Calculated properties

PBEsol run on Al3P2As (space group No. 119) (remark: doubtful) finished: CBM effective mass = 0.32 mₑ
PBEsol run on potassium silver tantalum sulfide K2AgTaS4 (space group No. 70) (remark: doubtful) finished: CBM effective mass = 1.44 mₑ
optB88-vdW run on KH2PO3S (space group Cm), -0.5% biaxial strain in the (010) plane finished: V/N = 13.8 Å³ per atom; vs experiment: unstrained KH2PO3S (Cm): volume = 14.40 Å³/atom (293 K, diffraction)
LDA run on CdSn3S4 (space group P4mm) finished: V/N = 23.1 Å³ per atom
PBE run on scandium vanadium germanide ScVGe4 (space group No. 22), (010)-plane biaxial strain: -0.5% finished: V/N = 16.4 Å³ per atom
PBE+D3(BJ) run on ordered Hf0.75Zr0.25S1.25Se0.75 (space group No. 6), under uniaxial strain of +4.5% in the [100] direction finished: CBM effective mass = 0.47 mₑ
r²SCAN run on Si3GeN4SeO (space group No. 1), under biaxial strain of +1.5% in the (100) plane, other dimensions fixed finished: average nearest-neighbor distance = 1.777 Å, shortest Se–neighbor distance in the first coordination shell = 2.248 Å, longest Se–X distance (X = first-shell neighbor) = 2.291 Å
PBEsol run on ordered ScIn0.5Ga0.5S3 (space group No. 8), (001)-plane biaxial strain: -2% finished: CBM effective mass = 0.54 mₑ
revPBE run on potassium lanthanum titanium oxide KLaTi2O6 (space group No. 123) finished: computed E_g = 1.85 eV
r²SCAN run on InGa2AlSe6 (space group R3) (remark: doubtful: it includes the strain energy of another functional's geometry) finished: formation energy from the elements = -0.62 eV per atom
PBEsol run on HfGe2SiO8 (space group No. 47), under uniaxial strain of +1.5% in the [001] direction finished: longest O–X distance (X = first-shell neighbor) = 2.053 Å, average lateral strain = -0.119 %
PET-OMAD-S (machine-learned potential) run on zinc-blende InP (space group No. 216) finished: V/N = 25.4 Å³ per atom; vs experiment: volume = 25.03 Å³/atom (diffraction)
PBE run on barium titanium tin oxide Ba2TiSnO6 (space group No. 25), under biaxial strain of +1% in the (010) plane, other dimensions fixed finished: CBM effective mass = 0.36 mₑ
PBEsol run on potassium lanthanum ruthenium oxide KLaRu2O6 (space group No. 38), (001)-plane biaxial strain: +1.2% (remark: without LO-TO splitting) finished: ω_max(Γ) = 747 cm-1
PBEsol run on ZrSiO4 (space group No. 187), at the lattice parameters of GeSiO4 finished: computed E_g = 5.03 eV; vs experiment: unstrained ZrSiO4 (phase not stated): band gap = 6.5 eV
PBE run on Hf-Ni-Ga compound HfNi12Ga3 (space group No. 123), under biaxial strain of +2% in the (001) plane, other dimensions fixed finished: computed E_g = 0.00 eV